{"compound": "Ti2CrIr2CuGa2", "space_group": "#115", "method": "r2SCAN meta-GGA", "density of states within about 0.2 eV of the Fermi level [states/eV per atom]": 0.421, "spin polarisation near the Fermi level [%]": -26.22, "largest spin moment on one atom [μB]": 2.033}
{"compound": "Mo4ReS9Te", "space_group": "Cm", "method": "HSE03", "largest spin moment on one atom [μB]": 0.582}
{"compound": "WNb2S6", "space_group": "P-6m2", "system": "at 1 GPa", "method": "r2SCAN+D3(BJ)", "density of states within about 0.2 eV of the Fermi level [states/eV per atom]": 0.567}
{"compound": "Ag2NiGeSe4", "space_group": "#82", "system": "AFM, alternating (001) planes", "method": "HISS", "net magnetic moment [μB per atom]": 0.00}
{"compound": "CsUAuTe3", "space_group": "#63", "method": "HSE06 hybrid DFT", "largest spin moment on one atom [μB]": 2.050}
{"compound": "Mg5Zn2Se3Te4", "space_group": "#160", "method": "vdW-DF", "theoretical smallest direct gap [eV]": 1.693}
{"compound": "CaCdPH", "space_group": "#186", "system": "(0001) plane strained biaxially by -1%", "method": "TASK", "mean electron effective mass [electron masses]": 0.45}
{"compound": "NpOSe", "space_group": "P4/nmm", "system": "+2.4% uniaxial strain along [100], other dimensions held", "method": "r2SCAN meta-GGA", "remark": "doubtful: the cells may be in different spin or electronic states, so their differences needn't come from the stated change", "density of states within about 0.2 eV of the Fermi level [states/eV per atom]": 0.079, "spin polarisation near the Fermi level [%]": 83.08, "largest spin moment on one atom [μB]": 3.136}
{"compound": "FeCo2Rh", "space_group": "I-4m2", "system": "on the lattice of FeIr2Rh", "method": "r2SCAN meta-GGA", "net magnetic moment [μB per atom]": 2.00}
{"compound": "LaNiNb2O7Cl", "space_group": "P4/mmm", "method": "MACE-MPA-0 (machine-learned potential)", "volume [Å³ per atom]": 15.3}
{"compound": "SnCdO2", "space_group": "#11", "method": "HSE06@PBE", "theoretical band gap [eV]": 1.16}
{"compound": "FeCo2Ni", "space_group": "#123", "method": "PET-OMat-S (machine-learned potential)", "lowest optical phonon at the zone centre (negative if imaginary) [cm⁻¹]": 184.3}
{"compound": "ScNi2", "space_group": "Fd-3m", "system": "-1% uniaxial strain along [001]", "method": "r2SCAN meta-GGA", "volume [Å³ per atom]": 13.3, "measured": "unstrained ScNi2 (Fd-3m): volume 13.84 Å³/atom (diffraction)"}
{"compound": "ZrRhGa", "space_group": "#189", "method": "vdW-DF-cx", "volume [Å³ per atom]": 16.6}
{"compound": "FeCo2Si", "space_group": "#123", "system": "in the FeCo2Ga lattice", "method": "r2SCAN meta-GGA", "net magnetic moment [μB per atom]": 1.48, "measured": "unstrained FeCo2Si (L2_1 Heusler, Fm-3m): saturation moment per atom 1.492 μB (5 K, SQUID magnetometry)"}
{"compound": "Hf2Nb3CrN6", "space_group": "P3m1", "method": "HSE06 hybrid DFT", "theoretical band gap [eV]": 0.00}